## rock-salt YSb [Fm-3m]
PBEsol results
heat of formation: -1.21 eV atom⁻¹
measured: formation enthalpy -249.3 kJ/mol (powder, high-temperature direct synthesis calorimetry)

## ytterbium telluride (YbTe) [#225]
vdW-DF-cx results
heat of formation: -1.57 eV atom⁻¹

## bismoclite (BiOCl)
vdW-DF2 results
heat of formation: -1.46 eV atom⁻¹
measured: formation enthalpy -366.9 kJ/mol, or -1.268 eV/atom (298.15 K)

## lithium oxide (Li2O) [#225]
LDA results
heat of formation: -2.10 eV atom⁻¹
measured: formation enthalpy -142.6 kcal/mol, or -2.061 eV/atom (anti-fluorite, 298 K)